Computed values

With DFT (PBEsol), we obtain for TiWSn$_4$ (space group Fdd2, No. 43) (+3% (001) biaxial strain) an average volume per atom of 22 A^3/atom.
Calculations on TiGeO$_4$ (space group P2$_1$/c, No. 14) (uniaxially strained by -4.5% along [100]) with rigid-ion Morse (force field) yield an average volume per atom of 10 A^3/atom.
Experiment gives Bi (R-3m) a volume of 35.39 Å³/atom (diffraction). Calculations on Bi-II with DFT (PBE) yield an average volume per atom of 35 A^3/atom.
With DFT (PBEsol), we obtain for Hf$_3$Nb$_2$N$_5$ (space group R-3m, No. 166) (uniaxially strained by -1% along [1-100]) an average volume per atom of 11 A^3/atom.
With DFT-LDA, we obtain for BiSb3Te6 (space group R3m) (-1.5% biaxial strain in the (0001) plane) an average volume per atom of 31 A^3/atom.
Experimentally, MnCo2Si (Fm-3m) has a volume of 11.09 Å³/atom (diffraction). Calculations on Heusler MnCo$_2$Si with SevenNet-l3i5 (machine-learned potential) yield an average volume per atom of 11 A^3/atom.
Calculations on TaVSe$_5$ (space group I4mm, No. 107) (pressure: 8 GPa) with DFT (PBEsol) yield an average volume per atom of 22 A^3/atom.
Calculations on Al$_4$HfZrC$_5$ (space group R3m, No. 160) (-0.75% (0001) biaxial strain) with PET-OMat-S (machine-learned potential) yield an average volume per atom of 12 A^3/atom.
With DFT (PBEsol), we obtain for Fe$_3$AlH (space group Pm-3m, No. 221) (non-spin-polarized) an average volume per atom of 9 A^3/atom.
Measurements on Ir (Fm-3m) at ambient pressure find a volume of 14.15 Å³/atom (diffraction). Calculations on face-centered cubic Ir (pressure: 15 GPa) with GFN1-xTB (tight binding) yield an average volume per atom of 14 A^3/atom.
Calculations on Ca$_3$GeS (space group Imma, No. 74) (uniaxially strained by -4.5% along [010]) with DFT-LDA yield an average volume per atom of 26 A^3/atom.
With DFT (r2SCAN), we obtain for Ga2NAs (space group P3m1) an average volume per atom of 17 A^3/atom.
Calculations on Hf$_2$Zr$_2$SnSe$_{10}$ (space group R-3m, No. 166) with MACE-MPA-0 (machine-learned potential) (remark: doubtful: it relaxed to a cell whose proportions differ from the given one's by over 8%) yield an average volume per atom of 23 A^3/atom.
Calculations on PbGe2Te3 (space group P-3m1) with DFT (r2SCAN) yield an average volume per atom of 29 A^3/atom.
Calculations on HfTi$_2$VO$_8$ (space group Pm, No. 6) with PET-OMat-S+D3(BJ) (machine-learned potential) yield an average volume per atom of 11 A^3/atom.
Experiment gives unstrained Li2CdSnS4 (Pmn21) a volume of 22.48 Å³/atom (296 K, diffraction). Calculations on Li$_2$CdSnS$_4$ (space group Pmn2$_1$, No. 31) (+3.6% (001) biaxial strain) with DFT (PBEsol) yield an average volume per atom of 23 A^3/atom.
Calculations on BaPd$_2$Bi$_2$ (space group P4/mmm, No. 123) with DFT (PBE) yield an average volume per atom of 28 A^3/atom.
With MACE-MPA-0 (machine-learned potential), we obtain for HfZrO4 (space group Pc) an average volume per atom of 12 A^3/atom.
With DFT (r2SCAN), we obtain for cubic MoC an average volume per atom of 10 A^3/atom.
Calculations on monoclinic Cr3Se4 (space group C2/m) (-1% uniaxial strain along [010]) with MACE-MPA-0 (machine-learned potential) yield an average volume per atom of 20 A^3/atom.
Experimentally, SnTe (Fm-3m) has a volume of 31.55 Å³/atom (diffraction). Calculations on rocksalt SnTe (space group Fm-3m, No. 225) with DFT-LDA yield an average volume per atom of 31 A^3/atom.
With DFT (PBE), we obtain for In$_2$CoNiBi$_2$ (space group R3m, No. 160) (uniaxially strained by +2.25% along [0001]) an average volume per atom of 22 A^3/atom.
Calculations on LiCdH2 (space group P4/mmm) (at 10 GPa) with r2SCAN+D3(BJ) yield an average volume per atom of 10 A^3/atom.
Calculations on Ca2TiCrO6 (space group P4/mmm) (at 8 GPa) with PET-OMat-S (machine-learned potential) yield an average volume per atom of 11 A^3/atom.